DFT results

Task: estimate the r²SCAN result for CsTi12Mo3C12O6 (P-62m).
Answer: shear modulus G 59 GPa and modulus of elasticity 153 GPa

Q: What does r²SCAN give for TaCu<sub>5</sub>Sm<sub>2</sub>Ba<sub>4</sub>O<sub>14</sub> (No. 127)?
A: The shear modulus G is 59 GPa and the modulus of elasticity is 150 GPa.

Q: What does r2SCAN+rVV10 give for (C<sub>6</sub>H<sub>8</sub>ON<sub>5</sub>)(NO<sub>3</sub>) (No. 2)?
A: The shear modulus G is 11 GPa and the modulus of elasticity is 29 GPa.

Task: estimate the r2SCAN+D4 result for Bi<sub>8</sub>Te<sub>3</sub> (No. 166).
Answer: shear modulus G 18 GPa and modulus of elasticity 45 GPa

Q: What does r²SCAN give for Ta (Im-3m)?
A: The shear modulus G is 67 GPa and the modulus of elasticity is 181 GPa.
When it is measured, the shear modulus is 69 GPa (0 K) and the Young's modulus is 185 GPa (bcc, 293 K).

Task: estimate the r²SCAN result for SnAl<sub>2</sub>BeN<sub>4</sub> (No. 7).
Answer: shear modulus G 115 GPa and modulus of elasticity 286 GPa

Q: What does r²SCAN give for WZr<sub>15</sub>N<sub>16</sub> (No. 65)?
A: The shear modulus G is 157 GPa and the modulus of elasticity is 393 GPa.

Q: What does r²SCAN give for Sn4Se3S5 (R3m)?
A: The shear modulus G is 27 GPa and the modulus of elasticity is 67 GPa.

Q: What does r²SCAN give for WSeS (No. 187)?
A: The shear modulus G is 30 GPa and the modulus of elasticity is 72 GPa.

Q: What does r²SCAN give for Li6Ba8Ca2NF23 (I4/mmm)?
A: The shear modulus G is 40 GPa and the modulus of elasticity is 101 GPa.

Q: What does r²SCAN give for MnCaSiO<sub>5</sub> (No. 15)?
A: The shear modulus G is 73 GPa and the modulus of elasticity is 189 GPa.

Q: What does r²SCAN give for TcHfSi<sub>2</sub> (No. 55)?
A: The shear modulus G is 104 GPa and the modulus of elasticity is 264 GPa.

Q: What does r²SCAN give for Sc<sub>2</sub>O<sub>3</sub> (No. 167)?
A: The shear modulus G is 89 GPa and the modulus of elasticity is 231 GPa.
In the lab, Sc2O3 (Ia-3) shows a shear modulus of 90.52 GPa (sonic resonance). In the lab, Sc2O3 (cubic, Ia-3) shows a Young's modulus of 220 GPa (293 K).

Q: What does r2SCAN+rVV10 give for Sn<sub>3</sub>Ba (No. 194)?
A: The shear modulus G is 17 GPa and the modulus of elasticity is 44 GPa.

Q: What does r²SCAN give for ScGe<sub>2</sub> (No. 63)?
A: The shear modulus G is 60 GPa and the modulus of elasticity is 147 GPa.

Q: What does r²SCAN give for InHg<sub>2</sub>Au<sub>2</sub>Pd<sub>9</sub>Sb<sub>2</sub> (No. 65)?
A: The shear modulus G is 30 GPa and the modulus of elasticity is 84 GPa.

Task: estimate the r²SCAN result for AlRuCoSi (No. 51).
Answer: shear modulus G 116 GPa and modulus of elasticity 298 GPa

Q: What does r2SCAN+rVV10 give for TeO<sub>2</sub> (No. 60)?
A: The shear modulus G is 16 GPa and the modulus of elasticity is 42 GPa.
When TeO2 (P41212) is measured, the Young's modulus is 45 GPa. When TeO2 (tetragonal, P41212) is measured, the shear modulus is 18.99 GPa (298 K, Hill average from single-crystal constants, ultrasonic pulse).

Q: What does r²SCAN give for BeCu<sub>8</sub>Pt<sub>12</sub> (No. 12)?
A: The shear modulus G is 75 GPa and the modulus of elasticity is 203 GPa.

Q: What does r2SCAN+rVV10 give for Sn<sub>2</sub>K<sub>2</sub>O<sub>3</sub> (No. 12)?
A: The shear modulus G is 21 GPa and the modulus of elasticity is 52 GPa.

Q: What does r²SCAN give for ReO3-type UO<sub>3</sub>?
A: The shear modulus G is 66 GPa and the modulus of elasticity is 174 GPa.

Q: What does r²SCAN give for Co<sub>27</sub>Mn<sub>26</sub>Th (No. 221)?
A: The shear modulus G is 113 GPa and the modulus of elasticity is 285 GPa.

Q: What does r2SCAN+D4 give for LiGeSeS (No. 14)?
A: The shear modulus G is 15 GPa and the modulus of elasticity is 37 GPa.

Task: estimate the r2SCAN+rVV10 result for HgNaAs<sub>7</sub>O<sub>18</sub> (No. 160).
Answer: shear modulus G 50 GPa and modulus of elasticity 129 GPa

Q: What does r2SCAN+rVV10 give for SnCd<sub>14</sub>Se<sub>16</sub> (No. 35)?
A: The shear modulus G is 14 GPa and the modulus of elasticity is 38 GPa.

Task: estimate the r²SCAN result for Ta4Rh9Pt7 (P4/mmm).
Answer: shear modulus G 131 GPa and modulus of elasticity 341 GPa

Task: estimate the r2SCAN+rVV10 result for TiLi<sub>3</sub>KO<sub>4</sub> (No. 88).
Answer: shear modulus G 41.2 GPa and modulus of elasticity 102 GPa

Q: What does r2SCAN+U give for Fe<sub>5</sub>MgO<sub>9</sub> (No. 2)?
A: The shear modulus G is 89 GPa and the modulus of elasticity is 231 GPa.

Task: estimate the r²SCAN result for Zr2Si2SbTe (P21/m).
Answer: shear modulus G 78 GPa and modulus of elasticity 186 GPa

Task: estimate the r²SCAN result for Mo3Ni3C (Fd-3m).
Answer: shear modulus G 121 GPa and modulus of elasticity 317 GPa

Q: What does r²SCAN give for NiZr<sub>2</sub>P<sub>2</sub> (No. 194)?
A: The shear modulus G is 93 GPa and the modulus of elasticity is 236 GPa.

Task: estimate the r²SCAN result for Au<sub>2</sub>MgI<sub>4</sub> (No. 10).
Answer: shear modulus G 4 GPa and modulus of elasticity 11 GPa